Simulation summary

Crystal & Space group & System & Method & Remark & Result & measured \\
\hline
wurtzite ZnO & P63mc & +1% uniaxial strain along [1-100] & LDA & without LO-TO splitting & top zone-centre optical mode 550 1/cm & unstrained ZnO (P63mc): highest zone-centre phonon 551.7 cm⁻¹ (single crystal, 10 K, inelastic neutron scattering) \\
FeGa$_3$ & P4$_2$/mnm & +2% equibiaxial strain in (001), other strain components zero & r2SCAN & - & orientationally averaged effective hole mass (harmonic average) 1.691 m_0; energy relative to the unstrained structure 10.37 meV per atom; average in-plane stress (σ$_{xx}$ + σ$_{yy}$)/2 (tensile > 0) 5.293 GPa & - \\
Cd3S2Se & P3m1 & -2% biaxial strain in the (0001) plane & PBE & - & energy relative to the unstrained structure 6.699 meV per atom; average in-plane stress (σ$_{xx}$ + σ$_{yy}$)/2 (tensile > 0) -1.827 GPa & - \\
IrRhCo2 & Cm & +2% uniaxial strain along [010] & PET-OMat-S (machine-learned potential) & - & energy relative to the unstrained structure 4.493 meV per atom; uniaxial tensile stress (negative in compression) 5.658 GPa & - \\
Mg3ZnTe4 & P-43m & +2% biaxial strain in the (111) plane & TPSS & - & orientationally averaged effective hole mass (harmonic average) 0.370 m_0; energy relative to the unstrained structure 4.471 meV per atom; average in-plane stress (σ$_{xx}$ + σ$_{yy}$)/2 (tensile > 0) 1.312 GPa & - \\
YSc$_2$InN$_4$ & I$\bar{4}$m2 & (001) in-plane biaxial strain of +2.25% & SevenNet-l3i5 (machine-learned potential) & - & energy relative to the unstrained structure 11.70 meV per atom; average in-plane stress (σ$_{xx}$ + σ$_{yy}$)/2 (tensile > 0) 6.233 GPa & - \\
Ti$_3$SiO$_8$ & P2/m & (001) in-plane biaxial strain of -1.2% & PBEsol & - & atomic volume 9.6 A^3/atom & - \\
AlBN$_2$ & Amm2 & - & rev-vdW-DF2 & - & atomic volume 10.6 A^3/atom & - \\
ordered Ba$_{0.5}$Sr$_{0.5}$HfO$_3$ & P4/mmm & (001) in-plane biaxial strain of +0.8% & PBE & - & energy relative to the unstrained structure 1.977 meV per atom; average in-plane stress (σ$_{xx}$ + σ$_{yy}$)/2 (tensile > 0) 2.835 GPa & - \\
MgScGaSnN$_4$ & Pm & - & HSE06+D3(BJ)-ATM & - & theoretical smallest direct gap 2.448 eV & - \\
Ge5SiN8 & Pm & at 10 GPa & PBE & - & electron effective mass 0.30 m_0 & - \\
CaMgW$_2$O$_8$ & I$\bar{4}$ & - & PBEsol & - & atomic volume 11.8 A^3/atom & - \\
ordered W$_{0.5}$Mo$_{0.5}$Se$_2$ & P$\bar{6}$m2 & - & r2SCAN+rVV10 & - & theoretical smallest direct gap 1.376 eV & W0.5Mo0.5Se2 (alloy, P63/mmc): smallest direct gap 1.6 eV (80 K, reflectance) \\
TaW$_2$ & Fmmm & - & PBEsol & without LO-TO splitting & top zone-centre optical mode 196 1/cm & - \\
ordered W$_{0.5}$Mo$_{0.5}$S$_{1.5}$Se$_{0.5}$ & P3m1 & - & LDA & - & atomic volume 17.6 A^3/atom & - \\
InFeO$_3$ & P6$_3$/mmc & +1.8% shear deformation between [0001] and [11$\bar{2}$0] & SCAN & - & DOS near E$_F$ (about ±0.2 eV) 0.259 states/eV per atom; spin polarization near the Fermi level 40.72 %; highest spin moment of any atom 4.023 μ_B & - \\